Calculated properties

Calculations on SnCdAg2SeS3 [Pm] with DFT-r2SCAN yield a calculated bandgap of 0.0 eV.
Calculations on Al2CuNi [P-6m2] with DFT (LDA) yield a calculated bandgap of 0.0 eV.
Experiment gives unstrained ScN (Fm-3m) a volume of 10.94 Å³/atom (diffraction). Calculations on rock-salt ScN [Fm-3m] (+1.5% biaxial strain in the (110) plane) with DFT-PBEsol yield an average volume per atom of 11 Å³/atom.
Experiment gives unstrained In2CaS4 (Fd-3m) a band gap of 1.98 eV. Calculations on In2CaS4 [Cccm] (on the lattice of CaGa2S4) with DFT-HSE06 yield a calculated bandgap of 3.2 eV.
Calculations on Li2BaZrO4 [I-42m] with DFT-r2SCAN yield an average electron effective mass of 0.70 m_e.
As measured, unstrained SnCu3 (Cmcm) has a volume of 14.29 Å³/atom (293 K, diffraction). With DFT (LDA), we obtain for SnCu3 [P63/mmc] (+2% biaxial strain in the (0001) plane) an average volume per atom of 14 Å³/atom.
Calculations on CoTa4Si [I422] (+1.6% uniaxial strain along [110], other dimensions held) with PET-OMat-S (machine-learned potential) yield a strain energy Es of 4.058 meV atom⁻¹ and a uniaxial normal stress (compression negative) of 5.031 GPa.
Calculations on NiAs-type BeTe [P63/mmc] with WC yield a near-Fermi-level density of states (DOS, window half-width ≈ 0.2 eV) of 0.161 states/eV per atom and an average band velocity magnitude at EF of 5.744 10⁵ m/s.
With PBEsol+SOC, we obtain for Au4MnHf [C2/m] a magnetization M of 0.7 μB/atom.
With DFT-r2SCAN, we obtain for NiHf3 [P4/mmm] (remark: doubtful: differences from other cells or methods may come from unequal k-meshes, smearings or other settings) a phonon contribution to the basal-plane electrical resistivity at room temperature of 60.40 μΩ·cm, a c-axis resistivity due to electron-phonon scattering at room temperature of 66.32 μΩ·cm, an electron-phonon coupling constant λ of 0.807 and a 300 K electron mean free path of 2.209 nm.
Calculations on Y2NBi [P4/nmm] with DFT-PBEsol yield a lowest q = 0 optical phonon frequency ν_opt (minus sign if imaginary) of 49.78 cm^-1.
With DFT-r2SCAN, we obtain for Sr5Se4Te [Immm] (+1.2% uniaxial strain along [001]) a calculated bandgap of 2.4 eV.
With r2SCAN+rVV10, we obtain for Mg2Pb2SeTe3 [P-4m2] a ΔEf of -0.6 eV per atom.
With MACE-MPA-0 (machine-learned potential), we obtain for Cu3Au-type Pt3Zr (+0.75% biaxial strain in the (001) plane) a lowest q = 0 optical phonon frequency ν_opt (minus sign if imaginary) of 106.0 cm^-1.
With DFT-PBEsol, we obtain for Mo3TaNb4 [P4/mmm] an average volume per atom of 17 Å³/atom.
Calculations on Ag3CuGe2S4Te2 [P1] with DFT-PBEsol yield an average volume per atom of 23 Å³/atom.
Calculations on HfTa2VC2 [Pm] with DFT-PBEsol yield a near-Fermi-level density of states (DOS, window half-width ≈ 0.2 eV) of 0.646 states/eV per atom, an isotropically averaged Drude plasma energy of 3.440 eV and a ρ × λ (directional average) of 13.23 10⁻¹⁶ Ω m².
Experiment gives Bi2Se3 (R-3m) a volume of 28.38 Å³/atom (diffraction). With DFT (LDA), we obtain for Bi2Se3 [P21/m] an average volume per atom of 29 Å³/atom.
Calculations on Ca2NaPO [P4/mmm] with r2SCAN+D3(BJ) yield an average volume per atom of 18 Å³/atom.
With DFT-PBEsol, we obtain for MoNiMn2O6 [R3] (remark: doubtful: the cell is unstable against strain in DFT) an elastic stiffness coefficient c11 of 95.54 GPa, an elastic stiffness coefficient c12 of 77.93 GPa, an elastic stiffness coefficient c13 of 86.90 GPa, an elastic stiffness coefficient c33 of 228.5 GPa and an elastic stiffness coefficient c44 of 7.17 GPa.
Calculations on TiTa2N3 [P-62c] with DFT (LDA) yield a near-Fermi-level density of states (DOS, window half-width ≈ 0.4 eV) of 0.268 states/eV per atom.
Calculations on Hg5S3Te2 [I-4m2] with DFT (LDA) (remark: without LO-TO splitting) yield an ω_max(Γ) of 260 cm^-1.
With DFT-r2SCAN, we obtain for TiLuNO2 [I212121] a calculated minimum direct band gap of 1.952 eV.
Calculations on NiIrMo2 [Cmmm] with DFT-r2SCAN yield a density ρ of 13.17 g cm⁻³, a ⟨dNN⟩ of 2.654 Å, a length of lattice vector a of 5.309 Å, a lattice parameter b of 7.781 Å, a lattice parameter c of 2.703 Å and a mean distance between the iridium site and the 12 closest atoms of 2.703 Å.
Calculations on Zr4N [Pm-3m] with DFT-HSE06 yield a calculated bandgap of 0.0 eV.
Calculations on Zr4Te3Se [C2] with PET-OMat-S (machine-learned potential) yield a ΔEf of -1.0 eV per atom.
Calculations on WTa5 [P2/m] with optB88-vdW yield a near-Fermi-level density of states (DOS, window half-width ≈ 0.4 eV) of 1.150 states/eV per atom.
With LAK, we obtain for NbWRhAl [P4mm] a near-Fermi-level density of states (DOS, window half-width ≈ 0.2 eV) of 0.728 states/eV per atom and an average band velocity magnitude at EF of 3.222 10⁵ m/s.
Calculations on Ru3Ge2 [P-3m1] with DFT-HSE06 yield a near-Fermi-level density of states (DOS, window half-width ≈ 0.2 eV) of 0.911 states/eV per atom.
With GAM, we obtain for Al2Mg3O6 [R3m] a calculated minimum direct band gap of 4.001 eV.
With DFT-HSE06, we obtain for Cu2Si [P-62m] an average volume per atom of 12 Å³/atom.
Calculations on Cd3SSe2 [Cc] with DFT-HSE06 yield a ΔEf of -0.8 eV per atom.